Crystal & Space group & System & Theory & Remark & Result & observed \\
\hline
Cd3Mg3SeTe5 & P3m1, trigonal & antimony incorporated on the magnesium sublattice (site 2 of 3), 1 out of 9 & r²SCAN & - & lattice constant a 4.571 Å; length of lattice vector c 22.51 Å; mean dopant-site bond length (CN = 4) 3.057 Å; change in cell volume per atom 1.795 % & - \\
ZrFePdSi2 & I-4m2 & (100) surface, 5.8 Å film & PBE & doubtful & work function Φ 4.41 eV & - \\
Bi2Sn3(0001) surface & P-3m1, trigonal & 21.0 Å thick film & PBEsol & doubtful: it includes the strain energy of another functional's geometry & surface energy γ 0.13 J m⁻² & - \\
HfSe2(001) surface & P2_1/c, monoclinic & 6.6 Å thick film & PBEsol & - & EA 4.75 eV & - \\
Mo3WTe8 & Imm2, orthorhombic & neutral tellurium vacancy (site 3 of 4), 24-atom supercell, elemental reference states & rVV10 & - & energy of formation 2.72 eV & - \\
SiO2 & - & (10-10)-oriented film, approximately 7 Å thick, with Se on the outermost O sites & r²SCAN+D3(BJ) & - & EA 4.53 eV & - \\
NiRuHf2(110) surface & P4/mmm, tetragonal & 4.5 Å thick film & PBEsol & - & work function Φ 3.97 eV & - \\
Sc2SeTe2 & R3m, rhombohedral & freestanding sheet, 2 layers thick & PBE+D3(BJ) & - & average nearest-neighbor distance ⟨dNN⟩ 2.775 Å; geometric thickness (center to center of the outermost atoms) 16.44 Å; average interlayer spacing 9.736 Å & - \\
Sc3PO7 & R3m, rhombohedral & - & SevenNet-0 (machine-learned potential) & - & bulk modulus B0 109 GPa & - \\
ZrHf2Se4Te2 & C2/m, monoclinic & freestanding sheet, 2 layers thick & r²SCAN+rVV10 & doubtful & near-Fermi-level density of states (DOS, window half-width ≈ 0.2 eV) 0.089 states/eV per atom & - \\
AlBN2(11-20) surface & P3m1, trigonal & 7.1 Å thick film & LDA & doubtful: it includes the strain energy of another functional's geometry & surface energy γ 1.34 J m⁻² & - \\
Si3Ge2Sn & P3m1, trigonal & neutral hydrogen interstitial, 24-atom supercell, elemental reference states & optB86b-vdW & doubtful: it includes the strain energy of another functional's geometry & energy of formation 1.14 eV & - \\
CoIrSi2 & P2_1, monoclinic & neutral silicon antisite on the cobalt site, 32-atom supercell, elemental reference states & RPBE & doubtful: it includes the strain energy of another functional's geometry & energy of formation 3.96 eV & - \\
NbWSi4 & Cmmm & (010) surface, 4.0 Å film & r²SCAN+rVV10 & doubtful: it includes the strain energy of another functional's geometry & surface energy γ 2.51 J m⁻² & - \\
SnCSi6 & R3m, rhombohedral & - & LAK & - & near-Fermi-level density of states (DOS, window half-width ≈ 0.4 eV) 0.057 states/eV per atom & - \\
Mg4AsBr3Cl2 & P31m, trigonal & tellurium incorporated on the bromine sublattice, 1 out of 9 & PBEsol+D3(BJ) & - & total spin magnetic moment of the cell 1 μB; largest single-site spin moment (m_max) 0.365 μB & - \\
hcp Ag & - & - & PBE & - & lattice constant a 2.933 Å; length of lattice vector c 4.804 Å & a = 2.93, c = 4.79 Å (diffraction) \\
Au2Sc3CsTe6 & C2/m, monoclinic & - & LDA & doubtful & Voigt–Reuss–Hill shear modulus 20.38 GPa; Young's modulus E in the Hill approximation 52.28 GPa; Voigt-Reuss-Hill Poisson ratio ν_VRH 0.282; longitudinal acoustic velocity (polycrystalline average) 3.132 km s⁻¹; speed of sound (shear waves, polycrystal) 1.724 km s⁻¹; ΘD (elastic) 186.6 K & - \\
SnAgAu2(010) surface & Cmcm, orthorhombic & 10.2 Å thick film & PBEsol & - & computed Eg 0.00 eV & - \\
AlSc3N4(11-20) surface & R-3m, rhombohedral & 4.6 Å thick film & r²SCAN+D3(BJ)-ATM & - & E_vac − E_VBM 3.44 eV & - \\
MoTaS4 & C2/m, monoclinic & freestanding sheet, thickness 1 layer & PBE & - & work function Φ 5.97 eV & - \\
anatase-type SnO2 & - & nitrogen incorporated on the oxygen sublattice, 1 out of 20 & HSE06 & - & computed largest gap near EF 2.959 eV; computed highest occupied to lowest unoccupied eigenvalue gap 2.959 eV; total spin magnetic moment of the cell 1 μB; largest single-site spin moment (m_max) 0.735 μB & undoped SnO2 (phase not stated): band gap = 3.6 eV (bulk, approximate) \\
Cu5Ni(010) surface & C2/m, monoclinic & 15.1 Å thick film & r²SCAN & - & work function Φ 4.39 eV & - \\
Hg7SeSTe5 & Cm & - & Stillinger-Weber (force field) & - & cell volume per atom 31.5 Å^3/atom & - \\